According to HSE06, Cs2TeBr6 (space group I4/mmm) has a volume of 39.2 Å³ per atom. Experimentally, Cs2TeBr6 (Fm-3m) has a volume of 35.85 Å³/atom (diffraction).
At the PBEsol level, ScInAlN3 (space group P3m1) shows a volume of 10.7 Å³ per atom.